DFT results

We ran revTPSS on hexagonal ZnPb (space group P-6m2, #187) and found that its volume is 22.8 Å³ per atom.

We ran DFT (PBE) on orthorhombic Zr2HfSiO8 (space group Cmmm, #65) and found that its volume is 11.6 Å³ per atom.

When tetragonal Sr2Ti2P2OF2 (space group I4/mmm, #139) is calculated with BLYP, the volume is 18.1 Å³ per atom.

Measurements on Co (Fm-3m) find a volume of 11.17 Å³/atom (diffraction). We ran r2SCAN meta-GGA on cubic Co (space group Fm-3m, #225) and found that its volume is 10.9 Å³ per atom.